Calculated properties

Task: estimate the HSE06 result for HgSnCs₂Br₆ (R-3) (biaxially strained by +1.2% in the (0001) plane).
Answer: lattice parameter along the a axis 8.213 Å, lattice constant c 19.43 Å, calculated density 4.673 g cm⁻³, mean NN distance 3.044 Å, shortest Cs–X distance (X in the first shell) 3.831 Å and distance from Cs to its farthest first-shell neighbor 4.383 Å

Task: estimate the HSE06+D3 result for ZrCl4 (I-42m) (at 2 GPa).
Answer: lattice parameter along the a axis 5.205 Å, lattice constant c 10.41 Å, calculated density 2.744 g cm⁻³, mean NN distance 2.309 Å, shortest Cl–X distance (X in the first shell) 2.309 Å and distance from Cl to its farthest first-shell neighbor 2.309 Å
Experiment gives ZrCl4 (P2/c) at ambient pressure a density of 2.8 g/cm³ (298 K).

Task: estimate the r2SCAN result for Ag₃Pt (Pm-3m).
Answer: lattice parameter along the a axis 4.052 Å, calculated density 12.95 g cm⁻³, mean NN distance 2.865 Å, shortest Pt–X distance (X in the first shell) 2.865 Å and distance from Pt to its farthest first-shell neighbor 2.865 Å

Task: estimate the HSE06+D3 result for MoWSe₄ (Cm) (6 GPa).
Answer: lattice parameter along the a axis 12.34 Å, cell parameter along the b axis 3.218 Å, lattice constant c 5.573 Å, calculated density 9.041 g cm⁻³, mean NN distance 2.489 Å and shortest W–X distance (X in the first shell) 2.487 Å

Q: What does r2SCAN give for Hf₃CN (R3m)?
A: The lattice parameter along the a axis is 3.260 Å, the lattice constant c is 23.41 Å, the calculated density is 12.98 g cm⁻³ and the mean NN distance is 2.263 Å.

Task: estimate the r2SCAN result for AgBaSb (P-6m2).
Answer: lattice parameter along the a axis 4.815 Å, lattice constant c 4.790 Å, calculated density 6.335 g cm⁻³ and mean NN distance 3.076 Å

Q: What does r2SCAN give for SnGe3 (P3m1)?
A: The lattice parameter along the a axis is 4.162 Å, the lattice constant c is 6.882 Å, the calculated density is 5.415 g cm⁻³, the mean NN distance is 2.515 Å, the shortest Sn–X distance (X in the first shell) is 2.592 Å and the distance from Sn to its farthest first-shell neighbor is 2.661 Å.

Q: What does r²SCAN+D3(BJ) give for Hf₃S₂Se₂Te₂ (P3m1)?
A: The lattice parameter along the a axis is 3.775 Å, the lattice constant c is 18.98 Å, the calculated density is 7.178 g cm⁻³, the mean NN distance is 2.658 Å, the shortest S–X distance (X in the first shell) is 2.536 Å and the distance from S to its farthest first-shell neighbor is 2.562 Å.

Task: estimate the r²SCAN+D3(BJ) result for GeSbSe₃ (R-3) (-0.5% uniaxial strain parallel to [1-100]).
Answer: lattice parameter along the a axis 6.748 Å, lattice constant c 20.28 Å, calculated density 5.354 g cm⁻³, mean NN distance 2.475 Å, shortest Ge–X distance (X in the first shell) 2.370 Å and distance from Ge to its farthest first-shell neighbor 2.376 Å

Q: What does r2SCAN give for Al₃NiRh₂Ti₂Hf (Amm2)?
A: The lattice parameter along the a axis is 3.104 Å, the cell parameter along the b axis is 12.43 Å, the lattice constant c is 7.101 Å, the calculated density is 7.512 g cm⁻³ and the mean NN distance is 2.541 Å.

Task: estimate the r2SCAN result for NbTaBaO₆ (Cm).
Answer: lattice parameter along the a axis 9.923 Å, cell parameter along the b axis 3.905 Å, lattice constant c 7.861 Å, calculated density 5.968 g cm⁻³, mean NN distance 1.961 Å and β (conventional cell) 112.1 deg

Q: What does HSE06+D3 give for CH₄ (C2/c) (6 GPa)?
A: The lattice parameter along the a axis is 6.388 Å, the cell parameter along the b axis is 3.386 Å, the lattice constant c is 6.394 Å, the calculated density is 0.895 g cm⁻³, the mean NN distance is 1.082 Å and the shortest H–X distance (X in the first shell) is 1.081 Å.

Task: estimate the r2SCAN result for BiCaO₃ (R3).
Answer: lattice parameter along the a axis 5.881 Å, lattice constant c 14.83 Å, calculated density 6.662 g cm⁻³, mean NN distance 2.179 Å and mean bond length at the Ca site for 6-fold coordination 2.372 Å

Task: estimate the r2SCAN result for AlSc₃GeO₈ (Cm) (remark: doubtful: two programs disagree under PBEsol).
Answer: lattice parameter along the a axis 11.76 Å

Task: estimate the r2SCAN result for AgAlTe2 (I-42d) (-0.8% biaxial strain in the (110) plane).
Answer: lattice parameter along the a axis 6.374 Å, lattice constant c 12.00 Å, calculated density 5.315 g cm⁻³, mean NN distance 2.666 Å, shortest Al–X distance (X in the first shell) 2.625 Å and distance from Al to its farthest first-shell neighbor 2.631 Å
When unstrained AgAlTe2 (chalcopyrite, I-42d) is measured, a = 6.309, c = 11.85 Å (298 K).

Q: What does r2SCAN give for otavite (CdCO₃) (6 GPa)?
A: The lattice parameter along the a axis is 4.936 Å, the lattice constant c is 15.61 Å, the calculated density is 5.218 g cm⁻³, the mean NN distance is 1.481 Å, the shortest Cd–X distance (X in the first shell) is 2.262 Å and the distance from Cd to its farthest first-shell neighbor is 2.262 Å.
Measurements on CdCO3 (calcite type, R-3c) at ambient pressure find a = 4.923, c = 16.287 Å. Measurements on CdCO3 (otavite, R-3c) at ambient pressure find a density of 5.03 g/cm³.

Task: estimate the HSE06+D3 result for InSe (C2/m).
Answer: lattice parameter along the a axis 11.52 Å, cell parameter along the b axis 4.075 Å, lattice constant c 5.101 Å, calculated density 5.705 g cm⁻³, mean NN distance 2.664 Å and β (conventional cell) 109.6 deg
In the lab, InSe (rhombohedral, R3m) shows a density of 5.59 g/cm³.

Q: What does r2SCAN give for Ga₂At₃ (I4₁/amd)?
A: The lattice parameter along the a axis is 6.690 Å, the lattice constant c is 16.91 Å, the calculated density is 6.751 g cm⁻³, the mean NN distance is 3.364 Å, the shortest At–X distance (X in the first shell) is 3.345 Å and the distance from At to its farthest first-shell neighbor is 3.444 Å.

Q: What does r2SCAN give for MoTa₅ (P2/m)?
A: The lattice parameter along the a axis is 2.862 Å, the cell parameter along the b axis is 4.600 Å, the lattice constant c is 8.018 Å, the calculated density is 15.74 g cm⁻³, the mean NN distance is 2.797 Å and the mean bond length at the Mo site for 8-fold coordination is 2.807 Å.

Task: estimate the r2SCAN result for CdZn₃S₄ (P-43m).
Answer: lattice parameter along the a axis 5.511 Å, calculated density 4.334 g cm⁻³ and mean NN distance 2.369 Å

Q: What does r2SCAN give for Sc₃N₂ (P-3m1) (biaxially strained by +0.5% in the (0001) plane)?
A: The lattice parameter along the a axis is 3.227 Å, the lattice constant c is 7.906 Å, the calculated density is 3.793 g cm⁻³, the mean NN distance is 2.204 Å, the shortest Sc–X distance (X in the first shell) is 2.181 Å and the distance from Sc to its farthest first-shell neighbor is 2.296 Å.

Task: estimate the r2SCAN result for ZrScP₂ (R-3m).
Answer: lattice parameter along the a axis 3.739 Å, lattice constant c 18.41 Å, calculated density 4.427 g cm⁻³ and mean NN distance 2.646 Å

Task: estimate the r²SCAN+rVV10 result for PtSn₂SSe₅ (P3m1) (6 GPa).
Answer: lattice parameter along the a axis 3.712 Å, lattice constant c 16.00 Å, calculated density 7.473 g cm⁻³, mean NN distance 2.591 Å, shortest Pt–X distance (X in the first shell) 2.426 Å and distance from Pt to its farthest first-shell neighbor 2.484 Å

Q: What does r2SCAN give for LuScCu2O2Te2 (P4mm)?
A: The lattice parameter along the a axis is 3.853 Å, the lattice constant c is 9.375 Å, the calculated density is 7.569 g cm⁻³ and the mean NN distance is 2.397 Å.

Task: estimate the r2SCAN result for Al₂GaBN₄ (I-42m) (9 GPa).
Answer: lattice parameter along the a axis 4.196 Å, lattice constant c 8.205 Å, calculated density 4.379 g cm⁻³, mean NN distance 1.705 Å, shortest B–X distance (X in the first shell) 1.599 Å and distance from B to its farthest first-shell neighbor 1.599 Å

Q: What does r2SCAN give for ThNa₂P₂ (P-3m1) (+4.5% uniaxial strain parallel to [0001])?
A: The lattice parameter along the a axis is 4.353 Å, the lattice constant c is 7.710 Å, the calculated density is 4.462 g cm⁻³, the mean NN distance is 2.861 Å, the shortest P–X distance (X in the first shell) is 2.836 Å and the distance from P to its farthest first-shell neighbor is 3.279 Å.

Q: What does r2SCAN give for Ga₂InP₂As (I-4m2) (3 GPa)?
A: The lattice parameter along the a axis is 3.955 Å, the lattice constant c is 16.89 Å, the calculated density is 4.919 g cm⁻³, the mean NN distance is 2.394 Å, the shortest In–X distance (X in the first shell) is 2.504 Å and the distance from In to its farthest first-shell neighbor is 2.504 Å.

Task: estimate the r2SCAN result for Ga₂CdO₄ (P-42m) (biaxially strained by +2.4% in the (001) plane).
Answer: lattice parameter along the a axis 4.440 Å, lattice constant c 5.107 Å, calculated density 5.209 g cm⁻³, mean NN distance 1.911 Å, shortest O–X distance (X in the first shell) 1.864 Å and distance from O to its farthest first-shell neighbor 1.864 Å
In the lab, unstrained Ga2CdO4 (spinel, Fd-3m) shows a density of 6.62 g/cm³ (X-ray density).

Task: estimate the r2SCAN result for Cu₂SrO₃ (Cmmm).
Answer: lattice parameter along the a axis 3.927 Å, cell parameter along the b axis 11.48 Å, lattice constant c 3.512 Å, calculated density 5.512 g cm⁻³ and mean NN distance 2.013 Å
When it is measured, a = 3.931, b = 11.563, c = 3.493 Å (powder, diffraction, on the paper's own axes).

Q: What does rev-vdW-DF2 give for PbF₄ (I4/mmm) (biaxially strained by +1.5% in the (001) plane)?
A: The lattice parameter along the a axis is 4.399 Å, the calculated density is 6.089 g cm⁻³, the mean NN distance is 2.073 Å, the shortest Pb–X distance (X in the first shell) is 1.988 Å, the distance from Pb to its farthest first-shell neighbor is 2.199 Å and the out-of-plane strain ε⊥ for the (001) orientation is -0.216 %.
Experimentally, unstrained PbF4 (I4/mmm) has a = 4.247, c = 8.03 Å (diffraction). Experimentally, unstrained PbF4 (tetragonal, I4/mmm) has a density of 6.7 g/cm³ (298 K).

Q: What does r²SCAN+D3(BJ) give for 1T-VS₂ (P-3m1)?
A: The lattice parameter along the a axis is 3.247 Å, the lattice constant c is 5.703 Å, the calculated density is 3.669 g cm⁻³, the mean NN distance is 2.352 Å, the shortest S–X distance (X in the first shell) is 2.352 Å and the distance from S to its farthest first-shell neighbor is 2.352 Å.
Measurements on VS2 (P-3m1) find a = 3.22, c = 5.75 Å.

Task: estimate the r2SCAN result for Cu₃Rh₂ (R-3m).
Answer: lattice parameter along the a axis 2.630 Å, lattice constant c 31.46 Å, calculated density 10.48 g cm⁻³, mean NN distance 2.558 Å, shortest Rh–X distance (X in the first shell) 2.627 Å and distance from Rh to its farthest first-shell neighbor 2.673 Å